Computed values

[SCAN] CaGeHg [Pnma] (remark: doubtful: it includes the strain energy of another functional's geometry): ΔHf = -0.6 eV/atom
[PET-MAD-S 1.6+D3(BJ) (machine-learned potential)] CO2 [P42/mnm], at 2 GPa: cell volume per atom = 12 Å³ per atom; vs experiment: CO2 (Pa-3) at ambient pressure: volume 14.82 Å³/atom (150 K, diffraction)
[MACE-MPA-0 (machine-learned potential)] C3NbTa3W2 [P3m1]: cell volume per atom = 13 Å³ per atom
[PBEsol] Al2GaInSb4 [R3m] (remark: doubtful: the gap is so narrow that the bands may be crossed or inverted): calculated band gap = 0.0 eV
[r2SCAN] Cs2F6P [Fm-3m]: shear modulus (VRH average) = 6.53 GPa, VRH-averaged elastic modulus E = 17.52 GPa, C11 = 26.32 GPa, C12 = 14.30 GPa, C44 = 6.91 GPa, isotropic Poisson ratio (VRH) = 0.341
[PBEsol] chalcopyrite CuGaTe2 [I-42d], under uniaxial strain of +3% in the [100] direction (remark: doubtful: the gap is so narrow that the bands may be inverted): CBM effective mass = 0.03 mₑ
[PET-OMat-S (machine-learned potential)] AlFe4GaN2 [P-6m2]: bulk modulus B0 = 147 GPa
[HSE06] Ge2NbW2 [P4/mbm]: calculated band gap = 0.0 eV